Simulation summary

Formula & Space group & System & measured & Theory & Remark & Result \\
\hline
ordered GeS0.25Se0.25Te0.5 & #6 & - & - & rev-vdW-DF2 & - & cell parameter along the b axis 4.007 angstrom; theoretical density 5.353 g/cm3; average nearest-neighbour interatomic distance 2.627 angstrom; ∠(a, c) of the conventional cell 90.63 degrees; shortest center-to-vertex distance in the Te coordination polyhedron 2.765 angstrom; longest Te bond length in the first coordination shell 2.777 angstrom \\
gamma-HFeO$_2$ & Cmcm & pressure: 2.5 GPa & HFeO2 (Cmcm): a = 3.08, b = 12.5, c = 3.87 Å (295 K, on the paper's own axes); HFeO2 (lepidocrocite (γ), Cmcm) at ambient pressure: density 4 g/cm³ & DFT (r2SCAN) & not the ground state; doubtful: the cell's symmetry or starting geometry may have kept it from a lower structure & cell parameter along the b axis 11.66 angstrom; theoretical density 4.278 g/cm3; average nearest-neighbour interatomic distance 1.594 angstrom; relative volume variation -1.575 % \\
molybdenum trisulfide & - & freestanding sheet & - & DFT-PBE & doubtful: the cell may not be fully relaxed & cell parameter along the b axis 6.674 angstrom; vertical distance between the top and bottom atoms 7.029 angstrom \\
Cr$_2$WMoN$_4$ & Cm & +1.2% isotropic strain within the (100) plane & - & DFT-PBE & - & cell parameter along the b axis 2.830 angstrom; c 4.900 angstrom; theoretical density 9.702 g/cm3 \\